At the PET-OMAD-S (machine-learned potential) level, Ti2PbC MAX phase (+0.75% (0001) biaxial strain) shows a volume of 15.4 Å³ per atom. According to LDA, In5AlSb4As2 [Cm, monoclinic] has a volume of 30.7 Å³ per atom. At the PBEsol level, Ti2N2O [Cmc21] (-3% biaxial strain in the (100) plane) shows a volume of 15.7 Å³ per atom. At the PET-OMAD-S (machine-learned potential) level, rock salt caesium chloride [Fm-3m, cubic] shows a volume of 40.9 Å³ per atom. In experiments on CsCl (Fm-3m), the volume is 43.24 Å³/atom (diffraction). At the PBEsol level, Ti4C3N [Pm-3m, cubic] (+1.6% (001) biaxial strain) shows a volume of 10.0 Å³ per atom. According to PBEsol, TaZrSi2 [R-3m] (-1% biaxial strain in the (0001) plane) has a volume of 17.6 Å³ per atom. According to PBEsol, Pt2Mo-type VNi2 [Immm, orthorhombic] (uniaxially strained by +3% along [100]) has a volume of 11.1 Å³ per atom. As measured, unstrained VNi2 (Immm) has a volume of 11.57 Å³/atom (diffraction). According to LDA, Ba3O2Se [I4/mmm, tetragonal] has a volume of 25.9 Å³ per atom. According to SevenNet-l3i5 (machine-learned potential), Li3SbO3 [I-43m, cubic] has a volume of 11.8 Å³ per atom. At the LDA level, Ba2AgAuBi2 [P-6m2, hexagonal] (uniaxially strained by -3% along [0001]) shows a volume of 30.1 Å³ per atom. At the PBE level, Fe2Co3Ni3 [Pmmm, orthorhombic] (+4.5% (001) biaxial strain) shows a volume of 11.5 Å³ per atom. According to r2SCAN+D3(BJ), Hf3Ta2Se8Te2 [P3m1, trigonal] (pressurized to 0.5 GPa) has a volume of 24.4 Å³ per atom.